DFT results

1. orthorhombic Li₂Cu₂NCl in No. 71, +0.5% biaxial strain in the (010) plane: r2SCAN mean atomic volume 16.2 Å3/atom
2. orthorhombic BiPO₄ (bismuth orthophosphate) in No. 65: PBEsol computed electronic band gap 0.00 eV; vs lab value: BiPO4 (P21/c): band gap 4.49 eV (powder, diffuse reflectance)
3. orthorhombic LaBi₂ in No. 64: PBE mean atomic volume 33.6 Å3/atom
4. cubic Hf₃InN₄ in No. 221: PET-OMAD-S (machine-learned potential) polycrystalline longitudinal sound velocity 5.677 km s⁻¹, aggregate shear-wave velocity VS 3.220 km s⁻¹, θD^el 468.6 K
5. cubic GeCo in No. 221, no spin: PBE energy relative to the ferromagnetically initialized state 65.64 meV per Co atom
6. trigonal HfZr₂CN₂ in No. 156, -1% biaxial strain in the (11-20) plane: LAK density of states within about 0.2 eV of the Fermi energy 0.273 states/eV per atom
7. CuPt-ordered In₀.₅Ga₀.₅P, +0.5% uniaxial strain along [0001]: PBEsol lattice parameter a 3.994 angstrom, c lattice constant 19.77 angstrom, density ρ 4.495 g cm⁻³, mean nearest-neighbour (NN) spacing 2.406 angstrom, min. Ga–1NN distance 2.353 angstrom, longest Ga–neighbour distance in the first coordination sphere 2.420 angstrom
8. orthorhombic HfSiO₄ (hafnium(IV) silicate) in No. 69: HSE06@PBE computed minimum direct band gap 5.939 eV
9. monoclinic LiO₈ in No. 12, +2% biaxial strain in the (001) plane: PBE+D3(BJ) density of states within about 0.2 eV of the Fermi energy 0.409 states/eV per atom, strain energy Es 1.480 meV atom⁻¹, avg. in-plane stress (+ = tension) 1.535 GPa
10. tetragonal Li₂MnCoAs₂ in No. 115, +2.4% biaxial strain in the (001) plane: MACE-MPA-0 (machine-learned potential) strain energy Es 6.492 meV atom⁻¹, avg. in-plane stress (+ = tension) 2.748 GPa
11. orthorhombic ordered Mn₃Ga₀.₅Al₀.₅ in No. 65, +1.6% biaxial strain in the (001) plane: PET-OMat-S (machine-learned potential) strain energy Es 4.177 meV atom⁻¹, avg. in-plane stress (+ = tension) 3.536 GPa
12. ZrNF in F-43m, -1% uniaxial strain along [001]: PET-OMat-S (machine-learned potential) mean atomic volume 11.7 Å3/atom
13. orthorhombic ordered In₀.₅Al₀.₂₅Ga₀.₂₅P₀.₇₅As₀.₂₅ in No. 38: r2SCAN E_f -0.46 eV per atom
14. Al2Cu in I4/mmm, at 3 GPa: PBEsol mean atomic volume 13.9 Å3/atom; vs lab value: Al2Cu (I4/mcm) at ambient pressure: volume 14.96 Å³/atom (diffraction)
15. tetragonal Fe₂Co₂N in No. 123, -1.6% biaxial strain in the (001) plane: PBE magnetization M 1.57 Bohr magnetons per atom
16. orthorhombic In₂AlP₂As in No. 44, -2% uniaxial strain along [010]: MACE-MPA-0 (machine-learned potential) strain energy Es 2.714 meV atom⁻¹, uniaxial stress (+ tensile, − compressive) -1.727 GPa
17. tetragonal NaLaHf₂O₆ in No. 123: SevenNet-l3i5 (machine-learned potential) C44 59.88 GPa, ν_VRH 0.296, polycrystalline longitudinal sound velocity 6.131 km s⁻¹, aggregate shear-wave velocity VS 3.302 km s⁻¹, θD^el 457.2 K
18. rhombohedral ordered ZnS₀.₅Se₀.₅ in No. 166: LDA density ρ 6.047 g cm⁻³, mean nearest-neighbour (NN) spacing 2.530 angstrom, lattice parameter a 3.594 angstrom, c lattice constant 17.80 angstrom, average distance from the Zn site to its 6 nearest neighbors 2.552 angstrom
19. rhombohedral InLiH₂F₂ in No. 160, at 2 GPa: optB88-vdW harmonic mean of the directional hole effective masses 0.831 m₀
20. monoclinic ScAlO₃ (scandium orthoaluminate) in No. 8: PBE mean atomic volume 10.8 Å3/atom; vs lab value: ScAlO3 (Pnma): volume 9.30 Å³/atom (diffraction)
21. tetragonal VMoO₅ (vanadyl molybdate) in No. 85, +2.4% shear strain between [001] and [110]: r2SCAN mean nearest-neighbour (NN) spacing 1.724 angstrom, min. Mo–1NN distance 1.768 angstrom, longest Mo–neighbour distance in the first coordination sphere 1.769 angstrom
22. trigonal ordered Ga₀.₅Al₀.₅N in No. 156: r2SCAN lattice parameter a 3.145 angstrom, c lattice constant 5.096 angstrom, density ρ 4.744 g cm⁻³, mean nearest-neighbour (NN) spacing 1.905 angstrom
23. monoclinic Ta₂W₃N₅ in No. 8, -1.5% biaxial strain in the (010) plane: PBEsol mean atomic volume 10.1 Å3/atom
24. orthorhombic FeCoPdNi in No. 47: LDA density of states within about 0.2 eV of the Fermi energy 0.779 states/eV per atom, average Fermi velocity 3.332 10⁵ m/s, near-EF spin polarization -58.51 %, maximum local spin moment 2.772 Bohr magnetons